vanadium dioxide [Imma] by r2SCAN+U → volume 11.0 Å3/atom; vs expt.: VO2 (P21/c): volume 9.79 Å³/atom (diffraction)
HgReCl6 [P-31c] by r2SCAN+rVV10 → volume 25.9 Å3/atom
WICl3 [Cmmm] by HSEsol → volume 28.0 Å3/atom
MnFeIr [I4mm] by r²SCAN → volume 13.6 Å3/atom
SrGe3As2O12 [P-3] by HSE → volume 10.8 Å3/atom
beryllium sulfate [C2221] by GGA-PBE → volume 12.1 Å3/atom; vs expt.: BeSO4 (I-4): volume 11.59 Å³/atom (diffraction)
FeThTe3 [Cmcm] by r²SCAN → volume 28.5 Å3/atom
Ag2SiS3 [Cmc21] by r2SCANh → volume 21.4 Å3/atom
KRh5ZnP2 [P4/mmm] by r²SCAN → volume 17.0 Å3/atom
CeRuPb [P4/nmm] by r²SCAN → volume 24.3 Å3/atom
RbCuO [R-3c] by GGA-PBE → volume 23.5 Å3/atom; vs expt.: RbCuO (I4/m): volume 22.12 Å³/atom (diffraction)
RbP3O8 [C2] by r²SCAN → volume 18.8 Å3/atom